{"compound": "W2Rh9Zn", "space_group": "P4/mmm", "system": "Co substituting for Rh (CoRh) (site 4 of 4), Co doping level: 11.1%", "method": "rMS-RPBEl", "density of states within about 0.4 eV of the Fermi level [states/eV per atom]": 0.757}
{"compound": "niobium(II) oxide", "space_group": "Pm-3m", "system": "Mg substituting for Nb (MgNb), site fraction 1/12", "method": "PBEsol", "density of states within about 0.4 eV of the Fermi level [states/eV per atom]": 0.372}
{"compound": "UCu2Si2", "space_group": "I4/mmm", "method": "PBEsol", "density of states within about 0.4 eV of the Fermi level [states/eV per atom]": 1.305, "spin polarisation near the Fermi level [%]": 67.00, "largest spin moment on one atom [μB]": 1.907, "measured": "ordered moment = 2 μB (for U, neutron powder diffraction)"}
{"compound": "Ba2Au5Ag5", "space_group": "Pmmm", "system": "Cs substituting for Ba (CsBa) (next to 12 Ag and 6 Au), Cs doping level: 25%", "method": "HISS", "density of states within about 0.4 eV of the Fermi level [states/eV per atom]": 0.313}
{"compound": "Fe5Co3Pt8", "space_group": "Pm", "method": "HSE06", "density of states within about 0.4 eV of the Fermi level [states/eV per atom]": 0.295, "spin polarisation near the Fermi level [%]": -26.03, "largest spin moment on one atom [μB]": 3.572}
{"compound": "Ba3RuN3", "space_group": "P63/m", "method": "HSE06", "density of states within about 0.4 eV of the Fermi level [states/eV per atom]": 0.607}
{"compound": "CoAl2", "space_group": "P4/mmm", "system": "Sn substituting for Al (SnAl), site fraction 1/16", "method": "HSEsol", "density of states within about 0.4 eV of the Fermi level [states/eV per atom]": 0.328}
{"compound": "Y4IrSi7", "space_group": "Cmmm", "system": "short dopant–dopant distance", "method": "HSE03", "density of states within about 0.4 eV of the Fermi level [states/eV per atom]": 0.368}